Computed values

Zr2NiAs2 (P63/mmc, #194); DFT (LDA); V/N 16.8 Å³/atom
Ba3PtPd8 (R-3m); DFT-PBEsol; lowest ω_opt(Γ) (< 0 if imaginary) 60.33 cm⁻¹
Nb3Ni4 (I4/mmm, #139); MS-B86bl; average DOS within approximately ±0.2 eV of the Fermi level 0.637 states/eV per atom
SrEuGa8 (C2/m, #12); DFT-PBEsol; calculated E_gap 0.00 eV
SrCuCrS3 (Cmcm, #63), UUD spin structure; DFT-HSE06; net magnetization 0.17 μB/atom
Hf2MoAs6 (C222, #21); mBEEF; V/N 16.7 Å³/atom
ε-Fe3C, (0001) in-plane biaxial strain of -0.75%; PBEsol+DMFT; largest lasting magnetic moment of any d shell in the paramagnetic regime 1.045 μB; largest instantaneous d-electron local moment 2.029 μB; effective mass enhancement 2.462
La2FeRhO6 (R-3); SOGGA; E_f -2.32 eV per atom
GeFBr (C2/m, #12); TASK; calculated E_gap 3.94 eV
VPt3 (P63/mmc, #194); vdW-DF-cx; average DOS within approximately ±0.2 eV of the Fermi level 1.161 states/eV per atom; electron spin polarization in an energy window around E_F 9.38 %; largest atomic spin magnetic moment 0.489 μB; energy relative to the Pm-3m phase -5.92 meV/atom [measured: VPt3 (phase not stated): ordered moment 1 μB (for V, 1.7 K, atomically ordered)]
PbGe3 (P-4m2, #115); DFT (LDA) (remark: without LO-TO splitting); highest-frequency Γ mode without LO–TO splitting 248 cm⁻¹
IrAg2CuAl4 (P3m1, #156); DFT-HSE06; average DOS within approximately ±0.2 eV of the Fermi level 0.180 states/eV per atom
β-HgS (F-43m, #216); DFT-HSE06; calculated E_gap 0.38 eV [measured: HgS (F-43m): optical gap 0.54 eV (film, absorption edge from transmission and reflection)]
C16H16N2Se4 (P-1); r²SCAN+D3(BJ); calculated E_gap 1.26 eV
SrIrIn (Pnma, #62); DFT-HSE06; average DOS within approximately ±0.4 eV of the Fermi level 0.383 states/eV per atom
PtPd2Ga (Fmmm, #69); DFT-PBEsol; V/N 14.6 Å³/atom
Fr3YLu2S6 (C2/m, #12); DFT-PBEsol (remark: doubtful); effective mass of electrons 0.42 mₑ
YNi2P2 (P4/nmm), on the lattice of YIr2P2; rMS-RPBEl; calculated E_gap 0.00 eV
Au7AgCuSn3 (Imm2), +2.4% uniaxial strain along [010]; DFT-r2SCAN; average DOS within approximately ±0.4 eV of the Fermi level 0.296 states/eV per atom; E_strained − E_unstrained 1.377 meV/atom; uniaxial stress (tension positive) 0.972 GPa
Nb2Cr3Ru (R-3m, #166); MACE-MPA-0 (machine-learned potential); incompressibility 202 GPa
Zn3WN4 (I-42m); MACE-MPA-0 (machine-learned potential); E_f -0.28 eV per atom
Sr12Si3GeO4 (Pm, #6), +3% axial strain along [001] at fixed cross-section; DFT-r2SCAN; direction-averaged hole mass m_h (harmonic mean) 0.219 mₑ; E_strained − E_unstrained 5.524 meV/atom; uniaxial stress (tension positive) 2.276 GPa
Ge4Te3Se (Pm-3m, #221); DFT-HSE06; E_f -0.03 eV per atom
MgZrTe2 (P63/mmc, #194), at 2 GPa; PET-OMAD-S (machine-learned potential); V/N 23.7 Å³/atom